Computed values

HSE06 hybrid DFT gives CsLaTl2I6 [R3] a volume of 53.8 Å^3/atom. r2SCAN meta-GGA predicts that Li$_3$PTeSe$_3$ [Cm] (biaxially strained by +0.75% in the (100) plane) has a volume of 24.8 Å^3/atom. LAK gives HfRh$_2$Al [Fm$\bar{3}$m] a volume of 15.8 Å^3/atom. BEEF-vdW predicts that Ti$_4$SnGeAs$_2$Te$_4$ [I$\bar{4}$2m] (pressure: 1.5 GPa) has a volume of 20.6 Å^3/atom. rVV10 predicts that Al$_2$Se$_2$S [Cm] has a volume of 22.5 Å^3/atom. GGA-PBEsol gives YLuCuO$_2$ [I4mm] a volume of 16.6 Å^3/atom. SOGGA predicts that rutile chromium(IV) oxide [P4$_2$/mnm] (remark: not the ground state) has a volume of 9.2 Å^3/atom. When CrO2 (P42/mnm) is measured, the volume is 9.50 Å³/atom (diffraction). DFT-LDA gives Al$_3$P$_2$As [I$\bar{4}$m2] (biaxially strained by -0.5% in the (110) plane) a volume of 20.7 Å^3/atom.